Calculated properties

DFT (r2SCAN) predicts that Cl substituting for S in CdZn3S2Te2 [P-4m2] (1 in 8) has a computed largest energy gap near the Fermi level of 1.243 eV and a computed E_gap (HOMO-LUMO) of 0.000 eV.

PBEsol+D3(BJ) predicts that a neutral aluminum vacancy (V_Al) (site 1 of 7) in Al7As2P5 [Cm] (supercell size: 42 atoms) (remark: doubtful: the moment doesn't fit the electron count, so bands are partly filled on this k-mesh) has a computed largest energy gap near the Fermi level of 0.971 eV and a computed E_gap (HOMO-LUMO) of 0.000 eV.

M08-HX gives a neutral sulfur antisite on the tellurium site (S_Te) (site 2 of 2) in Pb4SSeTe2 [P2/m] (supercell size: 32 atoms) a computed largest energy gap near the Fermi level of 3.275 eV and a computed E_gap (HOMO-LUMO) of 3.275 eV.

DFT (r2SCAN) predicts that Cl substituting for O (site 8 of 9) in Al2O3 [Pm] (1 in 18) has a computed largest energy gap near the Fermi level of 3.467 eV and a computed E_gap (HOMO-LUMO) of 1.009 eV. When undoped Al2O3 (α, R-3c) is measured, the band gap is 8.7 eV (single crystal).

optB86b-vdW gives Al3GaIn2Sb6 [P1] a computed largest energy gap near the Fermi level of 0.472 eV and a computed E_gap (HOMO-LUMO) of 0.472 eV.

HSE06+D3(BJ) gives a neutral Te-on-Se antisite (site 7 of 7) in Ga7AlTeSe7 [P3m1] (48-atom cell) a computed largest energy gap near the Fermi level of 1.427 eV and a computed E_gap (HOMO-LUMO) of 1.427 eV.

vdW-DF-C09 gives a neutral Ge vacancy (site 4 of 4) in Ge4SSe3 [Pc] (32-atom cell) a computed largest energy gap near the Fermi level of 0.718 eV and a computed E_gap (HOMO-LUMO) of 0.257 eV. As measured, GeS0.25Se0.75 (alloy, Pnma) has a band gap of 1.27 eV (nanostructure, diffuse reflectance).

DD-r2SCANH gives Zn substituting for Ca in CaF2 [Fm-3m] (1 in 8) a computed largest energy gap near the Fermi level of 12.13 eV and a computed E_gap (HOMO-LUMO) of 12.13 eV. In the lab, undoped CaF2 (Fm-3m) shows a band gap of 12.0 eV (approximate value).

HLE16 gives AsGa3In4P6 [Imm2] a computed largest energy gap near the Fermi level of 1.264 eV and a computed E_gap (HOMO-LUMO) of 1.264 eV.

DFT (PBEsol) gives Si11Sn [C222] a computed largest energy gap near the Fermi level of 0.340 eV and a computed E_gap (HOMO-LUMO) of 0.340 eV.

hybrid DFT (HSE06) gives S substituting for Se in a sheet of TaSe2 (1 in 24) a computed largest energy gap near the Fermi level of 0.213 eV and a computed E_gap (HOMO-LUMO) of 0.000 eV.

DFT-LDA gives CdZn3S2Se2 [Amm2] a computed largest energy gap near the Fermi level of 0.991 eV and a computed E_gap (HOMO-LUMO) of 0.991 eV.

hybrid DFT (HSE06) gives I6K2LaRb [R3] a computed largest energy gap near the Fermi level of 4.757 eV and a computed E_gap (HOMO-LUMO) of 4.757 eV.

HSEsol predicts that MgAl2O4 [I41/amd] has a computed largest energy gap near the Fermi level of 7.099 eV and a computed E_gap (HOMO-LUMO) of 7.099 eV.

hybrid DFT (HSE06) predicts that Mg2Cd2HgTe5 [Cm] has a computed largest energy gap near the Fermi level of 1.804 eV and a computed E_gap (HOMO-LUMO) of 1.804 eV.

DSH gives a neutral antimony antisite on the phosphorus site (Sb_P) in Al3AsPSb [C222_1] (supercell size: 24 atoms) a computed largest energy gap near the Fermi level of 1.609 eV and a computed E_gap (HOMO-LUMO) of 1.609 eV.

HISS gives Cl substituting for F (site 4 of 6) in MgBi2F12 [P-1] (1 in 24) a computed largest energy gap near the Fermi level of 5.690 eV and a computed E_gap (HOMO-LUMO) of 3.911 eV.

DFT (PBEsol) gives a neutral lanthanum vacancy (V_La) (site 2 of 3) in I10La6Os [P-1] (supercell size: 34 atoms) a computed largest energy gap near the Fermi level of 1.128 eV and a computed E_gap (HOMO-LUMO) of 0.128 eV.

r2SCAN0 gives Pb8SSe6Te [Cmmm] a computed largest energy gap near the Fermi level of 1.540 eV and a computed E_gap (HOMO-LUMO) of 1.540 eV.

GW (G0W0 from HSE06) predicts that Ga4GeN6Zn [Cm] has a computed largest energy gap near the Fermi level of 2.995 eV and a computed E_gap (HOMO-LUMO) of 2.995 eV.

DD-RSH-CAM gives HgZnC4N4Se4 [P1] a computed largest energy gap near the Fermi level of 5.006 eV and a computed E_gap (HOMO-LUMO) of 5.006 eV.

DFT (r2SCAN) predicts that a neutral fluorine vacancy (V_F) (site 6 of 6) in a sheet of F12MnTa2 (supercell size: 30 atoms) has a computed largest energy gap near the Fermi level of 1.875 eV and a computed E_gap (HOMO-LUMO) of 1.875 eV.

GW (G0W0 from r2SCAN) gives a silver substitutional on copper (Ag_Cu) in Cu2GaInS4 [I-42m] (with 25% silver) a computed largest energy gap near the Fermi level of 0.885 eV and a computed E_gap (HOMO-LUMO) of 0.885 eV.

hybrid DFT (HSE06) gives stannite CdCu2Se4Sn [I-42m] (remark: doubtful) a computed largest energy gap near the Fermi level of 0.608 eV. Experiment gives CdCu2Se4Sn (I-42m) a band gap of 0.96 eV.

r2SCAN+D3(BJ) gives In substituting for Zr in ZrS3 [P21/m] (1 in 8) a computed largest energy gap near the Fermi level of 0.819 eV and a computed E_gap (HOMO-LUMO) of 0.256 eV. Experimentally, undoped ZrS3 (ZrSe3 type, P21/m) has an optical gap of 2.08 eV (single crystal, indirect exciton gap, E perpendicular to b, optical absorption).

r2SCAN0 gives neutral interstitial fluorine (F_i) in F3Lu [Pm-3m] (supercell size: 32 atoms) (remark: doubtful) a computed largest energy gap near the Fermi level of 5.067 eV.

hybrid DFT (HSE06) gives Al2GaInN4 [P3m1] a computed largest energy gap near the Fermi level of 2.233 eV and a computed E_gap (HOMO-LUMO) of 2.233 eV.

hybrid DFT (HSE06) gives a neutral Se vacancy (next to 1 Ag and 3 Cd) in AgCd2GaSe4 [Cm] (32-atom cell) a computed largest energy gap near the Fermi level of 0.976 eV and a computed E_gap (HOMO-LUMO) of 0.976 eV. In the lab, undoped AgCd2GaSe4 (phase not stated) shows a band gap of 1.7 eV (293 K, approximate value).

hybrid DFT (HSE06) predicts that a neutral O vacancy (next to 3 Mg and 1 Sn) in Mg2Sn2GeO8 [C2/m] (26-atom cell) has a computed largest energy gap near the Fermi level of 2.842 eV and a computed E_gap (HOMO-LUMO) of 2.842 eV.

DFT (PBEsol) gives a selenium substitutional on oxygen (Se_O) (site 2 of 3) in HgO4Zn3 [Pmn2_1] (site fraction 1/16) a computed largest energy gap near the Fermi level of 0.442 eV and a computed E_gap (HOMO-LUMO) of 0.000 eV.

hybrid DFT (HSE06) gives a neutral rhodium vacancy (V_Rh) in a sheet of BrRhTe (supercell size: 36 atoms) a computed largest energy gap near the Fermi level of 0.579 eV and a computed E_gap (HOMO-LUMO) of 0.000 eV.

hybrid DFT (HSE06) gives a magnesium substitutional on zinc (Mg_Zn) (site 1 of 3) in Cd3HgTe7Zn3 [R3m] (site fraction 1/9) a computed largest energy gap near the Fermi level of 1.218 eV and a computed E_gap (HOMO-LUMO) of 1.218 eV.